Calculated properties

Ti2Sn (P63/mmc), at 12 GPa by PET-MAD-S 1.6 (machine-learned potential) -> volume 16.6 Å³ per atom; vs expt.: Ti2Sn (P63/mmc) at ambient pressure: volume 17.81 Å³/atom (diffraction)
AlPO4 (Cmmm) by LAK -> volume 8.1 Å³ per atom; vs expt.: AlPO4 (P3121): volume 12.86 Å³/atom (diffraction)